Task: estimate the DFT-r2SCAN result for cubic BaSc$_{3}$N (Pm$\bar{3}$m).
Answer: E$_{f}$ -0.2 eV atom⁻¹

Task: estimate the DFT-r2SCAN result for tetragonal Y$_{3}$Co$_{4}$Ge$_{2}$Si$_{2}$ (I4/mmm).
Answer: calculated bandgap 0.0 eV

Q: What does DFT-r2SCAN give for triclinic Er$_{4}$ReHO$_{3}$(C$_{2}$O$_{4}$)$_{2}$(HPO$_{3}$)$_{3}$·8H$_{2}$O (P1) (remark: 4f levels left out)?
A: The calculated bandgap is 1.2 eV.

Task: estimate the DFT code (PBEsol) result for Si: the Si(001) surface with 1 C, 2 O and 3 H added, structure cddf4f.
Answer: energy relative to the starting structure -0.34 eV

Q: What does DFT-r2SCAN give for trigonal PtTh$_{2}$N$_{2}$ (P$\bar{3}$m1)?
A: The shear modulus μ is 50 GPa and the Young's modulus E is 133 GPa.

Task: estimate the DFT-HSE06 result for cubic MgO$_{2}$.
Answer: calculated smallest direct gap 6.48 eV
In experiments on MgO2 (Pa-3), the optical gap is 4.41 eV (nanostructure, UV-Vis absorption).

Task: estimate the DFT-r2SCAN result for rhombohedral RaEuO$_{2}$ (R$\bar{3}$m).
Answer: cell volume per atom 19 Å³ per atom

Task: estimate the DFT-r2SCAN result for monoclinic Rb$_{2}$BaCdF$_{6}$ (P2$_{1}$).
Answer: E$_{f}$ -3.1 eV atom⁻¹

Task: estimate the r²SCAN+rVV10 result for monoclinic RbKZrO$_{3}$ (C2/c).
Answer: magnetic moment 0.0 Bohr magnetons per atom

Q: What does DFT-r2SCAN give for triclinic CaMgSi$_{2}$O$_{6}$ (P1)?
A: The E$_{f}$ is -3.2 eV atom⁻¹.
Measurements on CaMgSi2O6 (diopside, C2/c) find a formation enthalpy of -3206.2 kJ/mol (298 K).

Task: estimate the DFT-r2SCAN result for orthorhombic LiGdO$_{2}$ (Pnma).
Answer: magnetic moment 0.0 Bohr magnetons per atom

Task: estimate the DFT-r2SCAN result for the (10-11) surface of WB2P4 (P63mc) (remark: may be polar).
Answer: surface energy per unit area 2.2 J m⁻²

Task: estimate the DFT (LDA) result for tetragonal ZrAsP (P4/nmm).
Answer: E$_{f}$ -1.0 eV atom⁻¹

Task: estimate the DFT-r2SCAN result for trigonal K$_{3}$Br$_{2}$Cl (P$\bar{3}$m1).
Answer: cell volume per atom 34 Å³ per atom

Q: What does DFT-PBE give for cubic OsAl(210) (Pm$\bar{3}$m)?
A: The WF is 4.5 eV.

Q: What does VASP (PBEsol with hybrid band edges) give for CuI:Li,Ag ([Li] = 10^20.7 cm⁻³, [Ag] = 10^19.5 cm⁻³) grown at 300 °C with anion share 1?
A: The log₁₀ of the hole density in cm⁻³ is 19.37, the log10 of the number of compensating elementary charges per cm³ is 17.47, the log10 dopant solubility [cm^-3] is 21.36 and the dopant supersaturation is -0.0755 eV.

Task: estimate the DFT-PBEsol result for orthorhombic Ba$_{2}$ScGaO$_{5}$ (Imma).
Answer: cell volume per atom 15 Å³ per atom

Q: What does DFT-r2SCAN give for NaCl-type GdP?
A: The theoretical density is 6.60 g/cm³, the decomposition energy ΔE$_{d}$ (compound minus competing phases) is -377 meV per atom, the crystal binding energy relative to isolated atoms is 5.49 eV atom⁻¹ and the Fermi-level density of states is 0.08 per eV per atom.
In the lab, it shows a density of 6.668 g/cm³ (X-ray).

Task: estimate the DFT-r2SCAN result for orthorhombic Ag$_{11}$Sb (Cmcm).
Answer: magnetic moment 0.0 Bohr magnetons per atom

Q: What does DFT-HSE06 give for monoclinic VTcO$_{6}$ (C2)?
A: The calculated smallest direct gap is 2.73 eV.

Q: What does DFT-PBE give for the (331) surface of Mg2Pb (Fm-3m)?
A: The surface energy per unit area is 0.5 J m⁻².

Task: estimate the r²SCAN+rVV10 result for tetragonal BaCrO$_{4}$ (I$\bar{4}$2m).
Answer: magnetic moment 0.0 Bohr magnetons per atom

Q: What does r²SCAN+U give for monoclinic Ba$_{2}$NiCoO$_{6}$ (C2/m)?
A: The site magnetic moment (max.) is 0.94 μB, the volume magnetization μ$_{0M}$ is 0.00 T and the energy gain of the FM state over the most stable alternative spin configuration is -1 meV per magnetic atom.

Task: estimate the DFT-r2SCAN result for LiLaO2 (P21/c).
Answer: magnetic moment 0.0 Bohr magnetons per atom

Q: What does DFT-r2SCAN give for CsYNi4As4 (P4/mmm)?
A: The theoretical density is 6.47 g/cm³, the crystal binding energy relative to isolated atoms is 4.12 eV atom⁻¹ and the Fermi-level density of states is 0.47 per eV per atom.

Task: estimate the r²SCAN+rVV10 result for the (211) surface of YPt (Pm-3m).
Answer: surface energy per unit area 1.4 J m⁻²

Q: What does DFT-PBE give for tetragonal Pt$_{2}$Cu(103) (I4/mmm)?
A: The WF is 5.4 eV.

Task: estimate the HSE06 defect energies in mass action result for WS2, doped with 10^20.62 cm⁻³ Ta, grown at 1100 °C with anion share 0.65 (remark: in holes, at the solubility limit).
Answer: base-10 logarithm of the doping limit per cm³ 20.75

Q: What does DFT-r2SCAN give for alpha-Sr$_{3}$(PO$_{4}$)$_{2}$?
A: The weighted surface energy γ̄ (Wulff shape) is 0.81 J m⁻², the flatness of the crystal's equilibrium form is 1.4, the particle elongation (Gibbs–Wulff construction) is 1 and the formation energy at a particle size of 5 nm is -3.075 eV atom⁻¹.

Q: What does our DFT code (PBEsol) give for GaN: the GaN(10−10) surface with 2 Cl and 1 H added, structure 930572?
A: The energy relative to the starting structure is 0.27 eV.

Q: What does r²SCAN+rVV10 give for tetragonal YZrTe (I4/mmm)?
A: The theoretical density is 6.89 g/cm³, the decomposition energy ΔE$_{d}$ (compound minus competing phases) is 53 meV per atom, the crystal binding energy relative to isolated atoms is 5.27 eV atom⁻¹ and the Fermi-level density of states is 0.54 per eV per atom.

Q: What does DFT-r2SCAN give for full-Heusler Rh$_{2}$ZrSn(111)?
A: The WF is 4.7 eV.